Computed values

Task: estimate the HISS result for a (110)-oriented surface of BaScAgS2Se (space group Cmcm) (film thickness 11.5 Å).
Answer: theoretical Eg^dir 2.910 eV

Q: What does LDA give for Ga4Se3S (space group C2/m)?
A: The theoretical Eg^dir is 0.868 eV.

Task: estimate the r2SCAN result for Mg2Si3O8 (space group C2/m).
Answer: theoretical Eg^dir 6.683 eV

Task: estimate the HSE06 result for a two-dimensional (2D) nanosheet of SnFBr (space group P21/m) (layer count 1).
Answer: theoretical Eg^dir 3.871 eV

Q: What does LDA give for a (100)-oriented surface of Pb4GeSe5 (space group I4) (film thickness 9.5 Å)?
A: The theoretical Eg^dir is 1.087 eV.
Measurements on bulk Pb4GeSe5 (alloy, Fm-3m) find a band gap of 0.35 eV (300 K).

Task: estimate the r²SCAN+rVV10 result for the (001) surface of ZrSnO4 (space group C2/c) (3.8 Å film).
Answer: theoretical Eg^dir 3.325 eV

Q: What does HSE06 give for the (110) surface of LaOH (space group F-43m) (6.0 Å film)?
A: The theoretical Eg^dir is 4.047 eV.

Task: estimate the HSEsol result for the (010) surface of SrSbO2Cl (space group P21/m) (8.3 Å film).
Answer: theoretical Eg^dir 4.213 eV